Measurements on unstrained Ni4Mo (I4/m) find a = 5.72, c = 3.564 Å. Calculations on Ni₄Mo in I4/m, #87 (ε_[110] = +0.75%, uniaxial) with DFT-r2SCAN yield a cell length c of 3.508 Å, a volumetric mass density of 9.659 g/cm3, a mean nearest-neighbour distance of 2.502 Å, a shortest Mo–neighbor distance in the first coordination shell of 2.513 Å, a first-shell Mo bond distance (max.) of 2.553 Å and a strain averaged over the two transverse directions of -0.258 %.